Simulation summary

crystal; space group; system; functional; remark; highest phonon wavenumber at q = 0 (without LO–TO splitting) [cm^-1]; measured
rock-salt HfN; Fm-3m; -; MS2; without LO-TO splitting; 510; -
Cd4S3Se; Pmm2; +1.6% biaxial strain in the (001) plane, other dimensions held; Stillinger-Weber (force field); without LO-TO splitting; 367; -
orthorhombic ScInAlN3; Imm2, no. 44; -; DFT-PBE; without LO-TO splitting; 586; -
MgZnGeO4; Imma; -; MACE-MPA-0 (machine-learned potential); without LO-TO splitting; 627; -
cubic Ru7Ni; Im-3m, no. 229; -; PET-OMat-S (machine-learned potential); without LO-TO splitting; 212; -
rhombohedral Li2SnTeO6; R3, no. 146; -; DFT-PBE; without LO-TO splitting; 721; -
NaCl; P63/mmc; -; DFT-PBE; without LO-TO splitting; 182; NaCl (Fm-3m): highest zone-centre phonon 164 cm⁻¹ (film, far-infrared transmission)
Ga2Ru; P4/mmm; -; DFT (LDA); without LO-TO splitting; 287; -
rhombohedral PbTi2SnO6; R32, no. 155; -; SevenNet-0 (machine-learned potential); without LO-TO splitting; 748; -
WC-type NbN; P-6m2; +2.25% biaxial strain in the (0001) plane, other dimensions held; SevenNet-0 (machine-learned potential); without LO-TO splitting; 535; -
rhombohedral Sb2Se2Te; R-3m, no. 166; -; PBE+D3(BJ); without LO-TO splitting; 192; -
trigonal ScInN2; P3m1, no. 156; -; PET-OMat-S (machine-learned potential); without LO-TO splitting; 556; -
rhombohedral YAlO3; R-3c, no. 167; -; DFT-PBEsol; without LO-TO splitting; 761; -
AlH3; R-3c; +1% uniaxial strain along [0001]; DFT (LDA); without LO-TO splitting; 1871; -
tetragonal IrCuAl2; P4/mmm, no. 123; -; SevenNet-0 (machine-learned potential); without LO-TO splitting; 255; -
A15 V3Ge; -; -; DFT-PBEsol; without LO-TO splitting; 279; -
wurtzite InSb; P63mc; -; DFT-PBEsol; without LO-TO splitting; 175; InSb (F-43m): highest zone-centre phonon 179.5 cm⁻¹ (300 K, THz-TDS and far-FTIR reflectivity)
cubic PtSb2; Pa-3, no. 205; at the lattice parameters of PtBi2; DFT-PBE; without LO-TO splitting; 154; unstrained PtSb2 (Pa-3): highest zone-centre phonon 202 cm⁻¹ (single crystal, 295 K, far-infrared reflectivity)
trigonal In2AlAs2Sb; P3m1, no. 156; (0001) in-plane biaxial strain of -2.4%; DFT-PBE; without LO-TO splitting; 332; -
w-BN; -; -; PET-OMat-S+D3(BJ) (machine-learned potential); without LO-TO splitting; 1128; BN (hexagonal, P63/mmc): highest zone-centre phonon 1370 cm⁻¹ (Lorentz oscillator parameters from literature infrared data)
hcp Os; -; +1% axial strain in the [11-20] direction; PET-OMat-S (machine-learned potential); without LO-TO splitting; 205; -
WMoS3Te; P3m1; -; PET-OMat-S+D3(BJ) (machine-learned potential); without LO-TO splitting; 449; -
cubic perovskite SrTiO3; -; +1% axial strain in the [111] direction; rigid-ion Morse (force field); without LO-TO splitting; 693; unstrained SrTiO3 (cubic perovskite, Pm-3m): highest zone-centre phonon 546 cm⁻¹ (earlier experimental reports)
B2 FeCo; -; -; DFT-PBEsol; without LO-TO splitting; 258; -
monoclinic PdP2; C2/c, no. 15; (001) in-plane biaxial strain of +1%; DFT (LDA); without LO-TO splitting; 467; -
Zr2Ta3C5; C2/m; -; MACE-MPA-0 (machine-learned potential); without LO-TO splitting; 667; -
hexagonal AlBNAs; P-6m2, no. 187; -; rVV10; "doubtful: it relaxed to a cell whose proportions differ from the given one's by over 8%; without LO-TO splitting"; 932; -
rutile SnO2; P42/mnm; +1% biaxial strain in the (001) plane; rigid-ion Morse (force field); without LO-TO splitting; 834; unstrained SnO2 (rutile, P42/mnm): highest zone-centre phonon 776 cm⁻¹ (B2g Raman)
trigonal NbCr2Ta3C6; P3, no. 143; -; SevenNet-0 (machine-learned potential); without LO-TO splitting; 736; -
Cu3Au-type Pt3Mn; -; -; PET-OMat-S (machine-learned potential); without LO-TO splitting; 196; -
tetragonal ScTaO4; P-4m2, no. 115; -; DFT-PBEsol; without LO-TO splitting; 682; -
tetragonal LaAlSi; I41md, no. 109; (001) in-plane biaxial strain of -1%; DFT-PBE; without LO-TO splitting; 410; unstrained LaAlSi (body-centered tetragonal, LaPtGe-type, I41md): highest zone-centre phonon 422 cm⁻¹ (single crystal, 300 K, polarized Raman spectroscopy)